Computed values

Task: estimate the r2SCAN+rVV10 result for a (001)-oriented Al2Zn3Ba surface (space group Cmcm, #63).
Answer: WF 3.82 eV

When Sc2Si2O7 (C2/m) is measured, the thermal conductivity is 9.3 W/(m K) (polycrystal, 295 K, steady-state thermoreflectance).
Q: What does DFT (r2SCAN) give for thortveitite (Sc2Si2O7) (space group C2/m)?
A: The BTE-calculated LTC along the a axis at 300 K using r2SCAN is 9.67 W/(m K), the r2SCAN lattice thermal conductivity κL in the b direction at 300 K from the phonon Boltzmann equation is 8.82 W/(m K), the c-axis lattice thermal conductivity at 300 K from the Boltzmann transport equation with r2SCAN is 10.89 W/(m K), the phonon MFP at 50% of cumulative κL at 300 K from the Boltzmann transport equation with r2SCAN is 38.0 nm, the isotope-pure κph at T = 300 K, averaged over directions (BTE, r2SCAN) is 9.80 W/(m K) and the proportion of heat-carrying phonon scattering due to four-phonon interactions in an r2SCAN BTE calculation at 300 K is 15.3 %.

Task: estimate the Boltzmann equation in r2SCAN+U, with Ca's mass set to 87.6 result for calcium wolframate (space group I41/a, #88) (temperature: 300, mass of: Ca, mass: 87.6).
Answer: r2SCAN+U Boltzmann-transport lattice thermal conductivity κ_lat at 300 K, averaged over x, y and z, with the mass of one element artificially changed 2.76 W/(m K), κL along the highest-κL direction with one element's mass modified (BTE, r²SCAN+U, 300 K) 2.81 W/(m K), lattice thermal conductivity along the least conductive direction at 300 K (BTE, r2SCAN+U, atomic mass of one element modified) 2.65 W/(m K), κL,max/κL,min at 300 K with the mass of one element modified (r²SCAN+U, BTE) 1.06, r2SCAN+U BTE mean phonon thermal conductivity κph at 300 K with no isotope disorder and the mass of one element substituted 2.76 W/(m K) and mean relative phonon linewidth at 300 K (BTE, r2SCAN+U, one element's mass changed) 2.75 %

Q: What does r2SCANh give for HgAg2GeTeS3 (space group P1, #1)?
A: The net spin moment is 0.00 μB per atom.

Task: estimate the r2SCAN+rVV10 result for a (001)-oriented arsenious sulfide surface (space group Pnma, #62).
Answer: surface energy γ 0.31 J/m²

Q: What does r2SCAN+rVV10, from the optical spectrum give for Sc3SbTe2 (space group Immm, #71)?
A: The intraband plasma energy ħω_p is 4.25 eV.

Task: estimate the the Boltzmann equation for a metal (on r2SCAN's electron-phonon coupling, with PBEsol's spin-orbit correction) result for BiSc2Te (space group Pbcm, #57).
Answer: electron mean free path λ (300 K) 8.1 nm, electron-phonon resistivity ρe-ph at T = 300 K 30.80 μΩ-cm, electrical resistivity of a square nanowire 8 nm wide at 300 K (r2SCAN, with any SOC correction) 38.7 μΩ-cm, τ_Drude (300 K, r2SCAN, SOC-corrected where applicable) 18.3 fs, r2SCAN electrical resistivity anisotropy ratio (max/min, including any SOC correction) 1.79 and phonon-limited resistivity at 300 K along the most conductive direction (r2SCAN, with any spin-orbit correction) 22.31 μΩ-cm

Task: estimate the DFT (r2SCAN) result for Zn7Ta6 (space group R-3m, #166).
Answer: D_calc 12.92 g cm⁻³, formation energy ΔEcp relative to the most competing phases -11 meV per atom, cohesion energy 4.62 eV per atom and density of states at the Fermi energy 0.33 per eV per atom

Q: What does hybrid DFT (HSE06) give for SrTlCl3 (space group Pnma, #62) (carriers: electrons)?
A: The minimum eigenvalue of the electron effective mass tensor at the HSE06 level is 1.23 mₑ, the HSE06 conduction-band effective mass in the heavy-mass direction is 3.17 mₑ, the assured electron density-of-states effective mass (HSE06) is 1.89 mₑ, the electron complexity factor (HSE06) is 1.5, the assured Nv*K* for electrons (HSE06) is 1.4 and the smallest HSE06 direct gap between the first and second conduction bands near the band edge is 0.00 eV.

Q: What does hybrid DFT (HSE06) give for GdSbTe3 (space group Pnma, #62)?
A: The calculated energy gap is 1.02 eV.

Q: What does r2SCAN+rVV10 give for Pd3S (space group Cmcm, #63)?
A: The E_f is -0.27 eV per atom.

Task: estimate the DFT (r2SCAN) result for Hf2PtN (space group Cmcm).
Answer: volume per atom 15.0 A^3/atom

Task: estimate the DFT (r2SCAN) result for the (10-2) surface of Na2Mg2O3 (space group P21/c).
Answer: ionization energy 4.32 eV

Task: estimate the DFT (r2SCAN) result for a (001)-oriented NiY2 surface (space group Pnma, #62) (treated as non-magnetic).
Answer: surface energy γ 1.01 J/m²

Task: estimate the DFT (r2SCAN) result for wurtz-stannite CdLi2GeO4.
Answer: net spin moment 0.00 μB per atom

Task: estimate the r2SCAN with the gap of HSE06, with independent particles result for V2MnTeO7 (space group P-1, #2).
Answer: 365 nm k value of the film 0.58 and 365 nm refractive index (RI) of the film 2.48

When RhPSe (P213) is measured, the density is 7.26 g/cm³ (pyrite type, 298 K, ordered, X-ray density).
Q: What does r2SCAN+rVV10 give for RhPSe (space group P213, #198)?
A: The D_calc is 7.21 g cm⁻³, the formation energy ΔEcp relative to the most competing phases is 19 meV per atom and the cohesion energy is 4.78 eV per atom.

Task: estimate the Boltzmann equation in r2SCAN+rVV10, with Sr's mass set to 40.1 result for MgCaSrAs2 (space group Cmc21, #36) (temperature: 300, mass of: Sr, mass: 40.1).
Answer: Tr(κph)/3 at T = 300 K from the phonon Boltzmann equation at the r2SCAN level, with one atomic species assigned a different mass 3.10 W/(m K), maximum directional κL at 300 K from the r2SCAN phonon Boltzmann transport equation with one element's mass modified 4.19 W/(m K), lattice thermal conductivity along the least conductive direction at 300 K (BTE, r2SCAN, one element's atomic mass modified) 2.43 W/(m K), r2SCAN-BTE phonon thermal conductivity anisotropy factor (highest/lowest direction) at 300 K after changing the atomic mass of one element 1.73, r2SCAN BTE isotope-pure κph at T = 300 K, averaged over directions, with one element assigned a different mass 3.13 W/(m K) and mean relative phonon linewidth at 300 K (BTE, r2SCAN, one element's mass changed) 1.38 %

Task: estimate the r2SCAN+U result for Cr2Fe5Li5O12 (space group C2, #5).
Answer: wavenumber of the softest optical phonon -223 cm⁻¹

Q: What does hybrid DFT (HSE06) give for Ca2SrSi2As4 (space group C2/c, #15)?
A: The calculated min. direct gap is 1.50 eV.

Task: estimate the r2SCAN's bands fitted to HSE06's (with spin-orbit coupling) result for Mg3SeS2 (space group Cc, #9).
Answer: HSE06+SOC band gap of the bands used 4.01 eV

Task: estimate the r2SCAN+U result for NiMn2Ti3P6O24 (space group R3, #146).
Answer: volume per atom 12.3 A^3/atom

Q: What does r2SCAN+rVV10 give for the (100) surface of InBi (space group F-43m)?
A: The surface energy γ is 0.49 J/m².

Q: What does a constant relaxation time in r2SCAN with spin-orbit coupling give for PbSb2Te4 (space group R-3m, #166) (temperature: 900)?
A: The S (undoped, T = 900 K) is 16 uV/K.